Calculated properties

We ran PBEsol on the (100) surface of Ga2AlSb3 (Imm2) (6.5 Å film) and found that its workfunction is 4.8 eV.

When the (10-10) surface of NbCrGe (P-62m) (5.8 Å film) is calculated with PBEsol (remark: doubtful), the workfunction is 4.4 eV.

When a (010) slab of mohite (Cu2SnS3) (5.7 Å film) is calculated with PBEsol (remark: doubtful), the workfunction is 4.9 eV.

When a (10-10) slab of cobalt fluoride CoF3 (R-3c, No. 167) (7.4 Å film) is calculated with PBE (remark: not the ground state; doubtful), the workfunction is 7.9 eV.

When the (001) surface of α-ZrSi (Pnma) (5.3 Å film) is calculated with r²SCAN, the workfunction is 4.0 eV.

When a (100) slab of iridium cobalt silicide IrCoSi2 (P21, No. 4) (9.1 Å film) is calculated with vdW-DF, the workfunction is 4.7 eV.

We ran PBEsol on the (010) surface of Co2P (Pnma) (5.2 Å film) and found that its workfunction is 5.0 eV.

We ran PBE on a (10-10) slab of titanium tungsten germanide TiWGe (P-62m, No. 189) (6.1 Å film) and found that its workfunction is 4.2 eV.

We ran r²SCAN on a (010) slab of iridium nickel germanide IrNiGe2 (P21/m, No. 11) (5.4 Å film) and found that its workfunction is 4.8 eV.

We ran PBE on the In (0001) surface (R-3m, No. 166) (22.7 Å film) and found that its workfunction is 3.8 eV. In the lab, In (phase not stated) shows a work function of 4.12 eV (polycrystal or average over low-index faces).

When a sheet of MoSTe (R3m) (2 layers) is calculated with LDA (remark: doubtful), the workfunction is 6.1 eV.

When the Heusler ScCu2In (110) surface (Fm-3m, No. 225) (8.9 Å film) is calculated with PBE, the workfunction is 4.0 eV.

When a (110)-cut slab of NiFe intermetallic (about 9 Å thick ({100} on the underlying cubic axes), with Mn for the outermost Fe) is calculated with LDA, the workfunction is 4.3 eV.

When a sheet of ZrSnS2TeSe is calculated with WC (remark: doubtful), the workfunction is 5.5 eV.

When a (10-10) slab of platinum telluride PtTe2 (P-3m1, No. 164) (14.0 Å film) is calculated with PBE+D3(BJ)-ATM, the workfunction is 4.8 eV. Experiment gives PtTe2 (1T, P-3m1) a work function of 4.65 eV (single crystal, (001) face, ultraviolet photoelectron spectroscopy).

When a (100) slab of ruthenium silicide Ru5Si3 (Pbam, No. 55) (7.8 Å film) is calculated with LDA, the workfunction is 4.7 eV.

We ran r²SCAN on a Pb dopant on a Bi site (Pb_Bi) in a sheet of BiSbSeTe2 (1 in 4) and found that its workfunction is 5.5 eV.

When a (010) slab of RuIr5 intermetallic (C2/m, No. 12) (4.0 Å film) is calculated with LDA, the workfunction is 5.2 eV.

We ran PBE on a (111)-cut slab of Mg3Sc intermetallic (about 8 Å thick, with Al for the outermost Mg) and found that its workfunction is 4.1 eV.

When a (11-20) slab of PtHg2GaPb2 intermetallic (R-3m, No. 166) (4.7 Å film) is calculated with PBEsol, the workfunction is 3.9 eV.

When a two-dimensional (2D) nanosheet of vulcanite (CuTe) (3 layers) is calculated with PBE+D3(BJ), the workfunction is 4.3 eV.

We ran PBEsol on a (001) slab of hafnium niobium nitride Hf2NbN3 (Immm, No. 71) (4.7 Å film) and found that its workfunction is 3.7 eV.

We ran PBEsol on a (010) slab of hafnium oxide Hf3O8 (Cmmm, No. 65) (11.2 Å film) and found that its workfunction is 6.9 eV.

When the ordered Hf0.5Zr0.5N (110) surface (P4/mmm, No. 123) (6.8 Å film) is calculated with PBE, the workfunction is 2.1 eV.

When the (110) surface of Rh (Fm-3m) (8.0 Å film) is calculated with r²SCAN, the workfunction is 4.4 eV. Experimentally, it has a work function of 4.8 eV ((110) face).

When a (11-20) slab of NiAl2 intermetallic (P-3m1, No. 164) (5.6 Å film) is calculated with PBE, the workfunction is 4.4 eV.

When a (11-20) slab of titanium niobium aluminum carbide TiNbAlC (P-6m2, No. 187) (4.6 Å film) is calculated with PBE, the workfunction is 3.7 eV.

We ran revPBE on the pyrite-type AuSb2 (001) surface (13.6 Å film) and found that its workfunction is 4.1 eV.

We ran PBE on the Ru (0001) surface (10.6 Å film) and found that its workfunction is 4.9 eV. In experiments on it, the work function is 5.4 eV (hcp, single crystal, (0001) face).

We ran r²SCAN on a (001)-cut slab of Mg2Ag intermetallic (about 10 Å thick, with Zn for the outermost Mg) and found that its workfunction is 3.8 eV.

We ran r2SCAN+rVV10 on the (11-20) surface of TaPbSe2 (P-6m2) (6.8 Å film) and found that its workfunction is 4.4 eV.

When the Heusler TiCo2Mn (110) surface (Fm-3m, No. 225) (4.1 Å film) is calculated with PW91 (remark: doubtful), the workfunction is 4.3 eV.